When Ge2SSe [P4/mmm] is calculated with PBEsol, the C44 is 26.51 GPa, the Poisson's ratio (Voigt–Reuss–Hill average) is 0.212, the polycrystalline longitudinal sound velocity is 4.993 km s⁻¹, the polycrystalline transverse sound velocity is 3.018 km s⁻¹ and the Debye temperature from elastic constants is 360.1 K.
When rock-salt KCl [Fm-3m] is calculated with SevenNet-0 (machine-learned potential), the polycrystalline shear modulus in the Voigt-Reuss-Hill approximation is 6.65 GPa, the Young's modulus (Voigt–Reuss–Hill average) is 17.10 GPa, the C11 is 32.38 GPa, the C12 is 3.68 GPa, the C44 is 3.75 GPa and the Poisson's ratio (Voigt–Reuss–Hill average) is 0.285. Experiment gives it a shear modulus of 9.3 GPa, a Young's modulus of 24.1 GPa, a C11 of 40.5 GPa (B1, single crystal, 298 K, adiabatic), a C12 of 7.11 GPa (cubic, single crystal, 298 K), a C44 of 6.6 GPa (NaCl structure, at very low temperature) and a Poisson's ratio of 0.259 (298.15 K).
We ran PBE on ordered Na0.5Li0.5AsF6 [R-3m, rhombohedral] and found that its cell parameter a is 5.548 Å, its cell length c is 27.95 Å, its ρ_calc is 2.726 g/cc, its average nearest-neighbor distance is 1.823 Å, its shortest F–neighbor distance in the first coordination shell is 1.769 Å and its maximum first-shell bond length around fluorine is 1.771 Å.
When Ag2Ni3Sn2 [Cm, monoclinic] ((010) plane strained biaxially by -4.5%) is calculated with PBEsol, the density of states within about 0.2 eV of the Fermi energy is 0.569 states/eV per atom, the E_strain is 36.69 meV per atom and the direction-averaged in-plane stress σ_ip (positive for tension) is -8.910 GPa.
We ran PBEsol on GaAlO3 [R3c] (-0.75% biaxial strain in the (10-10) plane) and found that its atomic volume is 9.0 Å³/atom.
When a two-dimensional crystal of ordered Hf0.5Zr0.5NbSe4 is calculated with PBE, the density of states within about 0.2 eV of the Fermi energy is 0.438 states/eV per atom.
When rock-salt niobium nitride is calculated with PBEsol, the density of states within about 0.2 eV of the Fermi energy is 0.479 states/eV per atom, the polycrystalline shear modulus in the Voigt-Reuss-Hill approximation is 136.9 GPa, the Young's modulus (Voigt–Reuss–Hill average) is 361.6 GPa, the C12 is 146.4 GPa, the C44 is 79.94 GPa and the Poisson's ratio (Voigt–Reuss–Hill average) is 0.321. When it is measured, the shear modulus is 165 GPa (Voigt average of elastic constants measured by neutron scattering), the Young's modulus is 360 GPa (cubic, 298 K), the C12 is 134 GPa (295 K, neutron scattering), the C44 is 117 GPa (295 K, neutron scattering) and the Poisson's ratio is 0.26 (sound velocity).
We ran PBEsol on AsCCsY2 [P4mm, tetragonal] and found that its formation energy from the elements is -0.33 eV per atom.
When Pd [Fm-3m] is calculated with PBE, the C44 is 69.25 GPa. When it is measured, the C44 is 71.7 GPa (fcc, 298 K).
We ran CHGNet 0.3.0 (machine-learned potential) on germanium [P4_32_12, tetragonal] (ε = +2.4% along [110], all other strain components zero) (remark: doubtful: it relaxed to a cell whose proportions differ from the given one's by over 8%; without LO-TO splitting) and found that its maximum zone-center phonon frequency (no LO-TO splitting) is 158 cm-1. As measured, unstrained Ge (Fd-3m) has a highest zone-centre phonon of 301 cm⁻¹ (Raman spectroscopy).
We ran rSCAN on C5Ge3Pb5Sn3 [P3m1, trigonal] (remark: doubtful: it includes the strain energy of another functional's geometry) and found that its formation energy from the elements is 0.95 eV per atom.
We ran PBE0@PBE on beta-sodium bisulfate and found that its computed min. direct gap is 8.565 eV.
When rock-salt indium nitride [Fm-3m, cubic] is calculated with LDA, the computed bandgap energy is 0.23 eV. Experimentally, InN (wurtzite, P63mc) has a band gap of 0.69 eV (298 K).
We ran PET-MAD-S 1.6 (machine-learned potential) on Ag5NiSn2 [Pmm2, orthorhombic] (under an applied pressure of 3 GPa) and found that its atomic volume is 17.3 Å³/atom.
We ran r2SCAN on β-copper(I) chloride and found that its m_e* is 0.27 m_e. When CuCl (F-43m) is measured, the electron mass is 0.5 m_e (quoted handbook value).
When silica [P1, triclinic] ((001) plane strained biaxially by +1%) is calculated with PET-MAD-S 1.6 (machine-learned potential), the E_strain is 1.064 meV per atom and the direction-averaged in-plane stress σ_ip (positive for tension) is 1.017 GPa.
When PdPtSi2 [P2_1/m, monoclinic] is calculated with MS2 (remark: doubtful: it includes the strain energy of another functional's geometry), the formation energy from the elements is -0.51 eV per atom.
We ran PBE0 on lithium iron phosphate [Pnma, orthorhombic] (remark: not the ground state) and found that its computed bandgap energy is 4.89 eV.
We ran BLYP on NbSiC2 [P63mc] and found that its density of states within about 0.4 eV of the Fermi energy is 0.429 states/eV per atom.
We ran MS2 on GaAl2P2As [P3m1] and found that its computed bandgap energy is 1.81 eV.
When MnNiZn2Te4 [Pmm2] is calculated with PBE (remark: doubtful), the cell parameter a is 4.317 Å, the length of lattice vector b is 8.586 Å, the cell length c is 6.105 Å, the ρ_calc is 5.538 g/cc, the average nearest-neighbor distance is 2.599 Å and the shortest Zn–neighbor distance in the first coordination shell is 2.661 Å.
When scandium oxysulfide [P6_3/mmc, hexagonal] (uniaxial strain ∥ [1-100]: +0.5%) is calculated with PBEsol, the atomic volume is 13.3 Å³/atom. Experimentally, unstrained Sc2O2S (P63/mmc) has a volume of 13.43 Å³/atom (diffraction).
When hexagonal zinc selenide ((0001) plane strained biaxially by +1%) is calculated with PBE, the lattice strain Δd/d_0 of the (0001) planes is -0.548 %.
We ran PBEsol on PbSeTe5Zn5 [P3m1, trigonal] (remark: without LO-TO splitting) and found that its maximum zone-center phonon frequency (no LO-TO splitting) is 206 cm-1.